Calculations on Co1 Ga5 Hf1 in P4/mmm with r²SCAN yield a mean atomic volume of 15.7 Å³ per atom.
Calculations on ordered LiVSe1.5S0.5 in P3m1 with HSE06 yield a theoretical minimum vertical band gap of 0.591 eV.
Calculations on Pt3 Ti2 W1 in P3m1 (P = 12 GPa) with PBEsol yield a unit-cell parameter a of 2.748 Å, a lattice parameter c of 13.36 Å, a density ρ of 16.43 g/cc, an average distance from each atom to its closest neighbor of 2.668 Å, a minimum first-shell coordination distance d_min of Ti of 2.635 Å and a first-shell Ti bond distance (max.) of 2.821 Å.
Calculations on Co10 Ta1 Ti1 in Pmmm with PBEsol yield a density of states within about 0.4 eV of the Fermi energy of 1.115 states/eV per atom, a spin polarization P close to the Fermi level of -35.71 % and a maximum spin magnetic moment on a single atom of 1.328 μB.
With PBEsol, we obtain for Ga3Al2As5 in I-4m2 (-1.5% uniaxial strain along [100]) a me* of 0.07 m_0.
With HSE06, we obtain for Hf1 Pd1 Sb1 in P-62m a density of states within about 0.2 eV of the Fermi energy of 0.642 states/eV per atom.
Calculations on Ga3 Ni5 in Cmmm with LDA yield a mean atomic volume of 11.1 Å³ per atom. In experiments on Ga3 Ni5 (Cmmm), the volume is 11.92 Å³/atom (diffraction).
With r²SCAN, we obtain for Ru1 Ta1 W2 in Fm-3m a density of states within about 0.2 eV of the Fermi energy of 0.769 states/eV per atom and a mean Fermi speed of 3.861 10⁵ m/s.
With HSE06, we obtain for thortveitite (scandium disilicate) in C2/m a theoretical bandgap of 6.37 eV.
With HSE06+D3, we obtain for C18H10F6 in P-1 (P = 6 GPa) a unit-cell parameter a of 6.443 Å, a lattice parameter b of 6.316 Å, a lattice parameter c of 6.971 Å, a density ρ of 2.034 g/cc, an average distance from each atom to its closest neighbor of 1.189 Å and a minimum first-shell coordination distance d_min of F of 1.339 Å.
Calculations on Al2TeSe in P-6m2 with PBEsol+D3(BJ) yield a hole effective mass (harmonic mean over directions) of 0.360 m_0.
Calculations on Ni1 Sc1 Ti1 in Pnma with LDA yield a theoretical bandgap of 0.00 eV.
With HSE06, we obtain for Ca2 F2 O1 in P-3m1 an elastic stiffness coefficient c33 of 97.01 GPa, an elastic stiffness coefficient c44 of 59.31 GPa, a νH of 0.293, a vL (polycrystal) of 6.610 km/s, a S-wave velocity of the polycrystalline material of 3.578 km/s and a Debye temperature ΘD from the average sound velocity of 496.0 K.
Calculations on Bi1 Sc5 Se4 in Immm ((001) plane strained biaxially by +1%, remaining dimensions unchanged) with r²SCAN yield a density of states within about 0.2 eV of the Fermi energy of 0.576 states/eV per atom, an E_strain of 2.507 meV per atom and an average of the two in-plane principal stresses (tension taken as positive) of 1.775 GPa.
Calculations on Ti2TaV3C4 in P-3m1 with r²SCAN yield a heat of formation of -0.62 eV atom⁻¹.
With r²SCAN, we obtain for lanthanum gallate in Imma a mean atomic volume of 11.8 Å³ per atom. Measurements on LaGaO3 (Pnma) find a volume of 11.74 Å³/atom (diffraction).
With PBEsol, we obtain for Fe1 Zn4 Zr5 in P4/mmm a total magnetic moment per atom of 0.05 μB per atom.
Calculations on Ga2Al2PAs3 in P3m1 (+2% uniaxial strain along [0001]) with PET-OMAD-S (machine-learned potential) yield an E_strain of 3.647 meV per atom and an applied uniaxial stress (σ > 0 for tension) of 2.612 GPa.
With GW (G₀W₀@HSE06), we obtain for ordered Rb2Na0.5Li0.5BP2 in Cm (constrained to the K4NaLiB2P4 lattice) a theoretical bandgap of 3.23 eV.
With r2SCAN+rVV10, we obtain for Ni12AlP3 in P4/mmm a density of states within about 0.4 eV of the Fermi energy of 0.726 states/eV per atom.
With PBEsol, we obtain for Ba1 Ca1 Fe1 N2 in C2/m a total magnetic moment per atom of 0.38 μB per atom.
With HSE06, we obtain for Br1 La1 O2 Sn1 in Fmm2 a theoretical bandgap of 3.06 eV.
Calculations on C1 Si1 Sn1 Ta1 in Pmm2 with PBEsol (remark: doubtful) yield a density of states within about 0.2 eV of the Fermi energy of 0.647 states/eV per atom.
With LMBJ, we obtain for KIrF6 in R-3m a maximum spin magnetic moment on a single atom of 1.606 μB.
With HISS, we obtain for Fe2 Mn3 Ni2 in Imm2 (P = 15 GPa) a theoretical bandgap of 0.00 eV.
Calculations on Cu2 Ni3 Sn2 in C2/m (P = 6 GPa) with vdW-DF2 yield a theoretical bandgap of 0.00 eV.
Calculations on As1 Ba1 H1 Mg1 in P4/nmm with r²SCAN yield a bulk elastic modulus of 40 GPa.
Calculations on Al3 Cu1 Rh4 in R-3m (uniaxially strained by +1% along [1-100]) with r²SCAN yield a density of states within about 0.2 eV of the Fermi energy of 0.348 states/eV per atom, an E_strain of 1.086 meV per atom and an applied uniaxial stress (σ > 0 for tension) of 2.707 GPa.
With PBEsol, we obtain for IrSbP in P21/c a lowest zone-centre optic mode frequency (negative when imaginary) of 97.44 cm⁻¹.
Calculations on Ni1 Pd1 Pt10 in Cm with r²SCAN (remark: doubtful) yield a mean atomic volume of 15.2 Å³ per atom.
With MACE-MPA-0 (machine-learned potential), we obtain for Co1 Fe1 Mn1 Ni1 in I-4m2 an elastic stiffness coefficient c44 of 124.3 GPa, a νH of 0.253, a vL (polycrystal) of 5.260 km/s, a S-wave velocity of the polycrystalline material of 3.025 km/s and a Debye temperature ΘD from the average sound velocity of 443.5 K. In experiments on Co1 Fe1 Mn1 Ni1 (Fm-3m), the Poisson's ratio is 0.22 (polycrystal).
Calculations on Cu1 Ni6 Ru1 in P4/mmm with r2SCAN+rVV10 yield a mean atomic volume of 11.0 Å³ per atom.